Computed values

At the PBE level, Zr4CrGa3 (space group I4/mcm) shows a volume of 18.8 A^3/atom. At the PET-OMat-S (machine-learned potential) level, Hf3SiO8 (space group No. 38) shows a volume of 11.0 A^3/atom. At the PBEsol level, ScGa2Al3N6 (space group Cm) shows a volume of 11.4 A^3/atom. At the r²SCAN level, ZrMoC2 (space group No. 123) (under biaxial strain of +0.75% in the (001) plane) shows a volume of 11.7 A^3/atom. According to PBE, cobalt digermanide (space group No. 164) has a volume of 14.9 A^3/atom. At the SevenNet-l3i5 (machine-learned potential) level, In (space group Fm-3m) shows a volume of 27.6 A^3/atom. In the lab, In (I4/mmm) shows a volume of 26.02 Å³/atom (diffraction). At the revTPSS level, Hf2ZrTiO8 (space group No. 121) shows a volume of 10.9 A^3/atom. At the PET-OMAD-S (machine-learned potential) level, Ga2NP (space group No. 156) (under biaxial strain of +1.5% in the (0001) plane) shows a volume of 15.7 A^3/atom. According to PBE, wurtzite indium phosphide has a volume of 26.4 A^3/atom. In experiments on InP (F-43m), the volume is 25.03 Å³/atom (diffraction). At the MACE-MPA-0 (machine-learned potential) level, tetragonal barium titanate shows a volume of 13.4 A^3/atom. In experiments on it, the volume is 12.81 Å³/atom (298 K, diffraction). According to PBE, MoTi2C2Si (space group No. 187) has a volume of 12.0 A^3/atom. At the rev-vdW-DF2 level, alpha-germanium selenide (space group No. 62) (under biaxial strain of -0.8% in the (100) plane) shows a volume of 23.1 A^3/atom. Measurements on unstrained GeSe (Pnma) find a volume of 22.91 Å³/atom (diffraction). At the PBEsol level, Hf4CN3 (space group No. 221) shows a volume of 11.5 A^3/atom. According to PET-OMat-S (machine-learned potential), CoAl4 (space group No. 87) (+0.8% strain applied along the [001] axis) has a volume of 14.2 A^3/atom. At the PBEsol level, Ga2NAs (space group No. 156) (under biaxial strain of -2.4% in the (0001) plane) shows a volume of 16.0 A^3/atom. According to PBEsol, cadmium sulfide (space group No. 186) has a volume of 24.6 A^3/atom. In the lab, CdS (F-43m) shows a volume of 24.81 Å³/atom (diffraction). According to r²SCAN, GeSi2 (space group C2/m) has a volume of 21.0 A^3/atom. At the PBEsol level, PtIrGeSi (space group No. 31) (+1% strain applied along the [010] axis) shows a volume of 15.1 A^3/atom. At the PW91 level, WMoO6 (space group P21) (-0.75% uniaxial strain along [010]) shows a volume of 14.2 A^3/atom. At the PET-OMAD-S (machine-learned potential) level, MgZn (space group P-6m2) shows a volume of 17.7 A^3/atom. At the PBEsol level, CuPt-ordered In0.5Ga0.5As (space group No. 160) (1 GPa) shows a volume of 25.1 A^3/atom. According to SevenNet-l3i5 (machine-learned potential), HfZr2TaO8 (space group No. 38) has a volume of 11.4 A^3/atom. At the r²SCAN level, InGa2AlSb4 (space group R3m) (+1.5% uniaxial strain along [0001]) shows a volume of 30.8 A^3/atom. According to PET-OMat-S (machine-learned potential), NiIn4AuSn4 (space group No. 5) has a volume of 24.4 A^3/atom. According to PET-OMat-S (machine-learned potential), PtNi3Si4 (space group Pm) (-1.5% biaxial strain in the (100) plane) has a volume of 12.8 A^3/atom. At the PET-MAD-S 1.6+D3(BJ) (machine-learned potential) level, PZT 50/50 (space group No. 107) shows a volume of 13.4 A^3/atom. According to PBE, Ni3Cd3AlAs (space group No. 25) (7.5 GPa) has a volume of 15.1 A^3/atom. At the PBE level, TiCo2Pd (space group No. 99) shows a volume of 13.3 A^3/atom. According to PBEsol, BAlAsBi (space group P3m1) has a volume of 21.8 A^3/atom. According to PBE, HgGeSe2 (space group Pmn21) (remark: doubtful: it relaxed to a cell whose proportions differ from the given one's by over 8%) has a volume of 26.3 A^3/atom. At the PET-OMAD-S (machine-learned potential) level, ordered Ga0.5Al0.5P (space group No. 156) (-1% strain applied along the [1-100] axis) shows a volume of 20.2 A^3/atom. According to PET-OMAD-S (machine-learned potential), V3Hf2Ta3C8 (space group Pm) (+2% biaxial strain in the (100) plane) has a volume of 10.8 A^3/atom.